| Formula | Symmetry | Case | experiment | Theory | Magnetization M [μB/atom] |
|---|---|---|---|---|---|
| L10 FeNi | #123 | - | Fe0.5Ni0.5 (alloy, Fm-3m): saturation moment per atom 1.69 μB (experimental value quoted from Swartzendruber et al.) | LDA (VWN) | 1.5 |
| CoNiPt$_{4}$Ru$_{2}$ | #166 | at the lattice parameters of Ru$_{2}$CoNiAl$_{4}$ | - | PBEsol | 0.3 |